Calculated properties

Measurements on CuGaO2 (Pna21) find an optical gap of 1.47 eV (at an unstated temperature, by diffuse reflectance, on a powder). alpha-copper gallium oxide (uniaxially strained by +0.8% along [0001]) was studied in DFT (LDA), where its computed minimum direct energy gap equals 1.850 eV.
Within SevenNet-l3i5 (machine-learned potential), Ta3W2Ni [P4/mmm] is found to have an elastic constant C44 of 71.07 GPa, a ν (Hill average) of 0.391, an isotropic aggregate VP of 4.382 km s⁻¹, a S-wave velocity of the polycrystalline material of 1.855 km s⁻¹ and an elastic Debye temperature θD of 246.3 K.
Be2SnGeP4 [I-4] (-1.5% biaxial strain in the (001) plane) was studied in hybrid DFT (HSE06), where its computed minimum direct energy gap equals 1.849 eV, its total energy per atom referenced to zero strain equals 4.418 meV atom⁻¹ and its ⟨σ∥⟩ (tension positive) equals -2.598 GPa.
Experimentally, TiO2 (P21/c) has a volume of 8.68 Å³/atom (diffraction). Within mBEEF, baddeleyite-type titanium dioxide [#14] is found to have a volume per atom of 10 A^3/atom.
Sr2Au2AsPO8 [#38] was studied in hybrid DFT (HSE06), where its compression modulus equals 90 GPa.
Hf2Zr2O [#164] was studied in r2SCAN-L, where its volume per atom equals 19 A^3/atom.
Within DFT (r2SCAN), Ag3Tl2BiO6 [C2/m] (+1.6% biaxial strain in the (100) plane) is found to have a lowest zone-centre optic mode frequency (negative when imaginary) of 11.24 cm-1.
Within DFT-PBEsol, AgCuCdSiSe4 [#82] is found to have a compression modulus of 64 GPa.